{"compound": "In₅La₄Y", "space_group": "No. 123", "system": "(101) face, film 11.2 angstroms in thickness", "method": "vdW-DF3-opt1", "calculated band gap Eg [eV]": 0.00}
{"compound": "NiZn₅", "space_group": "No. 38", "method": "mBEEF", "calculated band gap Eg [eV]": 0.00}
{"compound": "KLiS", "space_group": "No. 129", "system": "(100) face, film 8.5 angstroms in thickness", "method": "HSE06 hybrid DFT", "calculated band gap Eg [eV]": 3.20}
{"compound": "ordered Hf₀.₅Ti₀.₅Se₁.₂₅Te₀.₇₅", "space_group": "No. 6", "system": "sheet, thickness 1 layer", "method": "DFT-LDA", "calculated band gap Eg [eV]": 0.00}
{"compound": "Ba₂CaMoO₆", "space_group": "No. 12", "system": "(010) face, film 8.8 angstroms in thickness", "method": "HSE06 hybrid DFT", "calculated band gap Eg [eV]": 3.25}
{"compound": "YHfIr2", "space_group": "Immm", "method": "DFT (PBEsol)", "calculated band gap Eg [eV]": 0.00}
{"compound": "CdCN2", "space_group": "R-3m", "method": "sX-LDA", "calculated band gap Eg [eV]": 3.07}
{"compound": "AgCaGaMg", "space_group": "No. 216", "system": "(110) face, film 7.3 angstroms in thickness", "method": "DFT-LDA", "calculated band gap Eg [eV]": 0.00}
{"compound": "Ge2Mg2Se3Te", "space_group": "Cm", "method": "DFT (PBEsol)", "calculated band gap Eg [eV]": 0.52}
{"compound": "Mg2CdZnSe4", "space_group": "I-42m", "method": "r2SCAN meta-GGA", "calculated band gap Eg [eV]": 2.24}
{"compound": "As₂BiPd₇", "space_group": "No. 69", "method": "DFT (PBEsol)", "calculated band gap Eg [eV]": 0.00}
{"compound": "Al₃BaZn", "space_group": "No. 119", "system": "(100) face, film 8.9 angstroms in thickness", "method": "HSE06 hybrid DFT", "calculated band gap Eg [eV]": 0.00}
{"compound": "Al₂MgZn₂", "space_group": "No. 139", "system": "(100) face, film 5.8 angstroms in thickness", "method": "HSE06 hybrid DFT", "calculated band gap Eg [eV]": 0.00}
{"compound": "GaI₅Na₄", "space_group": "No. 12", "system": "(100) face, film 6.6 angstroms in thickness", "method": "HSE06 hybrid DFT", "calculated band gap Eg [eV]": 3.23}
{"compound": "Sc5Ru4Pt", "space_group": "P4/mmm", "system": "(101) surface, 9.4 Å film", "method": "HSEsol", "calculated band gap Eg [eV]": 0.00}
{"compound": "Zr2AlSi2", "system": "(100) film, about 8 Å thick (on the ordered crystal's own axes), with Ga for the outermost Al", "method": "N12-SX", "calculated band gap Eg [eV]": 0.00}
{"compound": "layered LiO₂Rh", "system": "(11-20) face, film 9.1 angstroms in thickness", "method": "HSE06 hybrid DFT", "calculated band gap Eg [eV]": 1.10}
{"compound": "Pd3InSn2", "space_group": "Cmcm", "system": "(100) surface, 12.2 Å film", "method": "HSE06 hybrid DFT", "calculated band gap Eg [eV]": 0.00}
{"compound": "barium yttrium tantalate", "space_group": "No. 87", "method": "HSE06 hybrid DFT", "calculated band gap Eg [eV]": 5.11, "experiment": "Ba2YTaO6 (Fm-3m): band gap = 4.6 eV (powder, diffuse reflectance)"}
{"compound": "AlFe₅Mn₂", "space_group": "No. 139", "system": "(100) face, film 5.8 angstroms in thickness", "method": "HSE06 hybrid DFT", "calculated band gap Eg [eV]": 0.00}
{"compound": "RbSbSr", "space_group": "No. 129", "system": "(100) face, film 11.2 angstroms in thickness", "method": "TASK", "calculated band gap Eg [eV]": 2.36}
{"compound": "Al₂BNP₂", "space_group": "No. 8", "method": "PBE0-1/3", "calculated band gap Eg [eV]": 2.13}
{"compound": "MgZn2In2O6", "space_group": "Cm", "method": "HSE06@PBE", "calculated band gap Eg [eV]": 2.20}
{"compound": "cobalt monogermanide", "space_group": "No. 62", "system": "(001) face, film 9.1 angstroms in thickness", "method": "r2SCAN meta-GGA", "calculated band gap Eg [eV]": 0.00, "experiment": "bulk CoGe (P213): band gap = 0 eV (metallic, no gap)"}